DFT results

We ran PBE on Cd4PTe2Br (Pmm2) (+2.4% uniaxial strain along [100]) and found that its calculated lowest direct bandgap is 0.394 eV.
When Al3As2Sb (P3m1, no. 156) ((10-10) biaxial strain, ε = +0.5%) is calculated with r²SCAN+rVV10, the volume is 25.0 Å^3/atom.
We ran optB88-vdW on CdO (Fm-3m) and found that its volume is 13.5 Å^3/atom. Measurements on it find a volume of 12.95 Å³/atom (diffraction).
When TiMoCoNi (F-43m) is calculated with EAM (force field), the Voigt–Reuss–Hill shear modulus is 34.83 GPa, the polycrystalline Young's modulus (Hill) is 96.52 GPa, the elastic modulus C11 is 152.3 GPa, the elastic modulus C12 is 134.9 GPa, the elastic modulus C44 is 79.11 GPa and the Poisson's ratio (Hill) is 0.386.
When SrZrO3 (SZO) (Cmcm, no. 63) ((001) biaxial strain, ε = -0.75%) is calculated with CHGNet 0.3.0 (machine-learned potential), the elastic strain energy is 1.153 meV/atom and the average in-plane stress (tensile positive) is -1.757 GPa.
When an atomically thin sheet of WSe2 (tungsten diselenide) (+2% in-plane biaxial strain) is calculated with Stillinger-Weber (force field) (remark: without LO-TO splitting), the highest optical phonon frequency at Γ is 364 1/cm.
When wurtzite beryllia (P63mc, no. 186) (under uniaxial strain of +3% in the [0001] direction) is calculated with PBE, the average high-frequency dielectric constant is 3.107. In the lab, unstrained BeO (P63mc) shows an electronic permittivity of 2.95 (square of refractive index).
When the Ca-In compound CaIn (Pm-3m, no. 221) (under uniaxial strain of +2% in the [111] direction) is calculated with PW91, the density of electronic states g(E) within roughly 0.2 eV on either side of the Fermi level is 0.496 states/eV per atom, the mean Fermi velocity ⟨vF⟩ is 8.872 10⁵ m/s, the elastic strain energy is 2.533 meV/atom and the applied uniaxial stress (σ > 0 for tension) is 1.343 GPa.
When manganese cobalt silicide (Mn3CoSi4) (R3, no. 146) (under uniaxial strain of -3% in the [0001] direction) is calculated with vdW-DF-cx, the density of electronic states g(E) within roughly 0.2 eV on either side of the Fermi level is 0.707 states/eV per atom, the spin polarisation near the Fermi level is -3.58 % and the largest local magnetic moment (spin contribution) is 0.460 μB.
We ran HSE06@PBE on In2AlP2Sb (Imm2, no. 44) and found that its calculated band-gap energy is 0.96 eV.
We ran AM05 on Pb2ZrHfO6 (P4/mmm) (on the lattice of Pb2ZrTiO6) and found that its hole effective mass mh* harmonically averaged over directions is 0.434 m0.
We ran PBEsol on magnesium zinc hafnium oxide (MgZnHf2O6) (R3, no. 146) ((11-20) biaxial strain, ε = +0.5%) and found that its elastic strain energy is 0.432 meV/atom and its average in-plane stress (tensile positive) is 1.454 GPa.
When ScAlN2 (P3m1) (at 3 GPa) is calculated with LDA, the calculated lowest direct bandgap is 3.141 eV.
When ordered In0.5Al0.5As (P3m1, no. 156) is calculated with PET-MAD-S 1.6 (machine-learned potential), the volume is 25.6 Å^3/atom.
We ran PBEsol on K2NiF4-type strontium orthotitanate ((110) biaxial strain, ε = +2%) and found that its elastic strain energy is 8.330 meV/atom and its average in-plane stress (tensile positive) is 5.003 GPa.
When the Ni-Hg-Sn compound Ni4Hg3Sn3 (P2/m, no. 10) is calculated with PET-OMat-S (machine-learned potential), the formation energy from the elements is 0.00 eV atom⁻¹.
When scandium vanadium carbide (ScVC2) (R-3m, no. 166) ((10-10) biaxial strain, ε = -2.4%) is calculated with PBE, the strain perpendicular to the (10-10) plane is 1.492 %.
We ran PBE+D2 on Mn4N (tetramanganese nitride) (Pm-3m, no. 221) (remark: doubtful) and found that its volume is 10.2 Å^3/atom. As measured, it has a volume of 11.57 Å³/atom (diffraction).
We ran PBE on the Ta-W-Co compound TaWCo6 (P-6m2, no. 187) and found that its volume is 11.7 Å^3/atom.
When niobium molybdenum nitride (NbMo3N4) (P-3m1, no. 164) (same cell size and shape as HfMo3N4) is calculated with PBEsol, the mean distance to the closest neighbouring atom is 2.182 Å and the mean Nb-site bond distance (CN = 6) is 2.218 Å.
When ScSb3Se2Te4 (R3m) is calculated with SevenNet-0+D3(BJ) (machine-learned potential), the formation energy from the elements is -0.51 eV atom⁻¹.
We ran PBEsol on an atomically thin sheet of GeTe (germanium monotelluride) and found that its valence band maximum below the vacuum level is 4.09 eV.
When V13MnCo12 (R-3m) is calculated with PBE, the calculated band gap on the k-point mesh, which may exceed the true gap (0 if below 0.1 eV) is 0.00 eV.
When indium gallium oxide (InGaO3) (R-3, no. 148) is calculated with PBE, the hole effective mass mh* harmonically averaged over directions is 1.737 m0.